compound	space group	case	theory	remark	V/N [Å³/atom]	experiment
tetragonal lithium aluminate (LiAlO2)	P4_12_12	-	optB88-vdW	-	11	volume 10.43 Å³/atom (345 K, diffraction)
GeSi3O8	C2	-1% biaxial strain in the (001) plane	SevenNet-l3i5 (machine-learned potential)	-	15	-
cubic NbSrO3	-	uniaxially strained by -1% along [001]	PBEsol	-	13	unstrained NbSrO3 (Pnma): volume 13.07 Å³/atom (diffraction)
trigonal AlB2N2P	P3m1	-	PBE	-	10	-
rhombohedral Al2GaYO6	R32	+3% (0001) biaxial strain	PBE	-	11	-
monoclinic LiNaSi2	C2/c	-	PET-OMat-S (machine-learned potential)	-	25	-
orthorhombic Al2GaNiY	Pnma	-	PBE	-	18	-
cubic TiMnPr2O6	Fm-3m	-	PET-OMat-S (machine-learned potential)	not the ground state	13	-